ZnIn2Te4 in I-4 by r²SCAN => atomic volume 34.4 Å³/atom
cotunnite-type PbBr2 in Pnma by r²SCAN0 => atomic volume 31.4 Å³/atom [experimental value: volume 30.32 Å³/atom (diffraction)]
K3SmGa3B12S12I in P6322 by SCAN => atomic volume 20.9 Å³/atom [experimental value: volume 21.05 Å³/atom (293 K, diffraction)]
L21 Pd2ZrSn by revPBE+D3 => atomic volume 17.3 Å³/atom
cubic rubidium calcium fluoride by BLYP => atomic volume 18.8 Å³/atom [experimental value: volume 17.56 Å³/atom (diffraction)]
SrCu2O2 in #141 by HSE => atomic volume 14.8 Å³/atom
lillianite Pb3Bi2S6 by AM05 => atomic volume 25.6 Å³/atom [experimental value: volume 25.89 Å³/atom (diffraction)]
CrSb2 in Pnnm by r²SCAN+D3 (remark: D3 may have made this false) => atomic volume 22.8 Å³/atom [experimental value: volume 22.59 Å³/atom (diffraction)]
fcc strontium by revPBE => atomic volume 57.5 Å³/atom [experimental value: volume 56.32 Å³/atom (diffraction)]
Ba5In4Te4S7 in #44 by B3LYP => atomic volume 34.3 Å³/atom [experimental value: volume 31.43 Å³/atom (293 K, diffraction)]
Fe3Al (triiron aluminide) in #225 by r²SCAN => atomic volume 12.1 Å³/atom
lawrencite (ferrous chloride) in #166 by r²SCAN+D4 => atomic volume 21.4 Å³/atom [experimental value: volume 21.91 Å³/atom (diffraction)]